crystal, symmetry, case, experimental value, method, remark, result
Ga3PSb2, P3m1, -, -, PET-OMat-S (machine-learned potential), -, volume 26.9 Å³ per atom
Al2Pd2Sm, I4/mmm, cell parameters taken from SmPd2Ga2, -, PBEsol, -, calculated band gap 0.00 eV
zinc-blende Si0.5Ge0.5, F-43m, -, "Si0.5Ge0.5 (diamond-type random alloy, Fd-3m): highest zone-centre phonon 490 cm⁻¹ (film, 300 K, Raman scattering)", vdW-DF-cx, without LO-TO splitting, highest zone-center phonon frequency 408 cm⁻¹
BeS4Zn3, P3m1, -, -, PBE, doubtful; without LO-TO splitting, highest zone-center phonon frequency 653 cm⁻¹
beta-PdZn, P4/mmm, -, volume 14.06 Å³/atom (diffraction), CHGNet 0.3.0 (machine-learned potential), doubtful: it relaxed to a cell whose proportions differ from the given one's by over 8%, volume 14.5 Å³ per atom
C2N2Nb3Ta, Pmm2, -, -, PBE, -, longest distance from C to its first shell of neighbours 2.228 Å
ordered Mg0.5Hg0.5S, R3m, "[11-20] axis strained by -2.4%, remaining dimensions unchanged", -, LDA, -, mean distance to the nearest neighbour 2.430 Å; shortest distance from S to its first shell of neighbours 2.408 Å; longest distance from S to its first shell of neighbours 2.502 Å
AlAsGa2P2, Imm2, -, -, PET-OMat-S (machine-learned potential), -, bulk modulus 72 GPa
TiOF, R-3m, -1% biaxial strain in the (0001) plane, -, PET-OMat-S (machine-learned potential), doubtful: it relaxed to a cell whose proportions differ from the given one's by over 8%, "energy relative to the unstrained cell 0.133 meV/atom; mean in-plane stress, positive in tension 0.398 GPa"
HfS6TiZr, P3m1, cell parameters taken from HfZrTiSe6, -, PBE+D3(BJ), -, mean distance to the nearest neighbour 2.534 Å; mean distance from the S site to its 3 nearest neighbours 2.534 Å
CaO6SrTa2, Imm2, (001)-plane biaxial strain: -2.4%, -, r2SCAN, -, volume 12.4 Å³ per atom
ordered Sn0.5Ge0.25Si0.25, P-4m2, under 4.5 GPa pressure, -, PET-MAD-S 1.6 (machine-learned potential), -, lowest optical phonon at the zone centre (negative if imaginary) 41.08 cm⁻¹